Calculated properties

When V3B2 (P4/mbm) is calculated with LDA, the formation enthalpy is -0.77 eV atom⁻¹. When it is measured, the formation enthalpy is -72.6 kcal/mol (298 K). When Ga13Rh4 (C2/m, monoclinic) is calculated with revTPSS, the volumetric mass density is 8.21 g/cc and the electronic density of states at the Fermi level N(E_F) is 0.26 per eV per atom. We ran r²SCAN on a (110)-oriented Al2GeTe surface (I-42d, tetragonal) (remark: on (110), nearest to Al and Ge) and found that its DFT-r2SCAN reaction barrier for H2 dissociation starting from the free molecule and clean surface is 0.664 eV, its DFT-r2SCAN energy of side-by-side H2 dissociation products is -0.92 eV and its H2 dissociation TS energy (r2SCAN) is 0.66 eV. We ran r²SCAN on ordered Hf2.5Zr1.5N (C2/m, monoclinic) and found that its incompressibility is 137 GPa. When HfN4Ti4 (I4/m, tetragonal) is calculated with r²SCAN, the modulus of rigidity (G) is 140 GPa and the tensile modulus is 352 GPa. When the (0001) surface of Hf2PbC (P63/mmc) is calculated with r²SCAN, the ΔE_ads of undissociated H2O at the r²SCAN level is -0.88 eV. When BeO2Zn (I-42d, tetragonal) is calculated with HSE06, the calculated band gap E_g is 4.62 eV. When Al3BaN20OSi9Sm5 (P1, triclinic) is calculated with DD-RSH-CAM (remark: 4f levels left out), the calculated DD-RSH-CAM direct–fundamental gap difference E_g,dir − E_g is 0.40 eV. When a (110)-oriented K2Mg2O4Zn surface (C2/c, monoclinic) is calculated with r²SCAN, the VBM depth below vacuum is 3.41 eV. We ran r²SCAN on orthorhombic lanthanum scandium oxide (Pnma, orthorhombic) and found that its volumetric mass density is 5.78 g/cc, its energy relative to competing phases is -63 meV per atom and its cohesive energy E_c is 7.13 eV atom⁻¹. As measured, it has a density of 5.786 g/cm³ (perovskite, from unit-cell volume). When Ge3Sr5 (I4/mcm, tetragonal) is calculated with r²SCAN+rVV10, the formation enthalpy is -0.68 eV atom⁻¹. When CeCuGe (P6_3/mmc, hexagonal) is calculated with r²SCAN, the volumetric mass density is 7.22 g/cc, the energy relative to competing phases is -65 meV per atom, the cohesive energy E_c is 4.61 eV atom⁻¹ and the electronic density of states at the Fermi level N(E_F) is 0.29 per eV per atom. We ran BEEF-vdW on CoGa2Gd (Cmmm, orthorhombic) and found that its volumetric mass density is 7.89 g/cc, its energy relative to competing phases is -30 meV per atom and its electronic density of states at the Fermi level N(E_F) is 0.82 per eV per atom. When CaPSbSi (I2_12_12_1, orthorhombic) is calculated with DD-r²SCANH with spin-orbit coupling, the E_g^dir − E_g (DD-r2SCANH) is 0.04 eV. When ZrO2 (P6222) (no spin) is calculated with r²SCAN, the volume per atom is 25.3 A^3/atom. In the lab, ZrO2 (P21/c) shows a volume of 11.72 Å³/atom (diffraction). We ran r²SCAN+U on a (001)-oriented low-temperature trivanadium pentoxide surface (remark: with the H2O split) and found that its cation-site H2O adsorption energy is -1.57 eV and its ΔΔE_ads(H2O − NH3) at a metal/metalloid ion site is -0.21 eV. We ran PBEsol on BaGe2Mg4 (Cmmm, orthorhombic) and found that its volume per atom is 23.8 A^3/atom. When a (110)-oriented t-triiron boride surface (I-4, tetragonal) is calculated with r²SCAN, the surface energy σ is 2.34 J/m2. When a (001)-oriented AlCo2O4 surface (Imma, orthorhombic) is calculated with r²SCAN, the surface energy σ is 1.70 J/m2. When Au2BaO4 (I4_1/a, tetragonal) is calculated with r²SCAN, the magnetization M is 0.00 μ_B/atom. When AlC3Nb4 MAX phase is calculated with r²SCAN, the relative area of the {0001} form in the equilibrium morphology is 17 %. When a (100)-oriented Al12Mg16Sr surface (I-43m, cubic) is calculated with r²SCAN, the surface energy σ is 0.78 J/m2. When a (110)-oriented cubic cadmium(II) sulfide surface (F-43m, cubic) is calculated with RPBE (remark: relaxed again to a volume 8% larger than its try's), the RPBE-calculated hydrogen adsorption energy ΔE_H* is 1.15 eV. When Mn16O3SF24 (I-42m) is calculated with r²SCAN+U, the incompressibility is 101 GPa.